{"compound": "tetragonal digallium pentatelluride", "space_group": "I4/m, tetragonal", "system": "Pb_Ga center, 1 out of 16", "experiment": "Ga2Te5 (I4/m): smallest direct gap 1.36 eV (film, optical absorption corrected for scattering)", "method": "DFT (r2SCAN)", "theoretical widest gap in the density of states around EF [eV]": 0.549, "theoretical electronic gap between occupied and empty levels [eV]": 0.067}
{"compound": "monoclinic Cr2Ag2SbS6", "space_group": "C2/m, monoclinic", "system": "vanadium atom occupying a Cr lattice site, 1 out of 6", "method": "hybrid DFT (HSE06)", "theoretical electronic gap between occupied and empty levels [eV]": 0.491, "total magnetic moment per cell [Bohr magnetons]": 14, "maximum local spin moment [Bohr magnetons]": 2.886}
{"compound": "Bi2Sb2S3Te3", "system": "2D slab", "method": "optB86b-vdW", "conduction band minimum below the vacuum level [eV]": 5.09}
{"compound": "dugganite-type Pb3Mn3P2TeO14", "system": "N_P center, 1 out of 4", "method": "r²SCAN+rVV10", "remark": "not the ground state", "total magnetic moment per cell [Bohr magnetons]": 30, "maximum local spin moment [Bohr magnetons]": 4.229}
{"compound": "rhombohedral MgZn5S5Se", "space_group": "R3m, rhombohedral", "method": "AM05", "theoretical widest gap in the density of states around EF [eV]": 1.589, "theoretical electronic gap between occupied and empty levels [eV]": 1.589}
{"compound": "trigonal Sr3HfFe2O9 (strontium hafnium iron oxide)", "space_group": "P-3m1, trigonal", "method": "SCAN+rVV10", "density of electronic states g(E) within roughly 0.4 eV on either side of the Fermi level [states/eV per atom]": 0.091, "DOS spin polarization near EF [%]": 66.16, "maximum local spin moment [Bohr magnetons]": 3.434}
{"compound": "Lu2FeS4", "space_group": "Fd-3m", "system": "Br substituting for S, 1 in 16", "method": "vdW-DF-C09", "remark": "doubtful: it includes the strain energy of another functional's geometry", "substitution energy [eV]": 0.14}
{"compound": "cadmoselite (cadmium(II) selenide)", "system": "Cr_Cd center, 1 out of 18", "method": "TASK", "total magnetic moment per cell [Bohr magnetons]": 4, "maximum local spin moment [Bohr magnetons]": 3.612}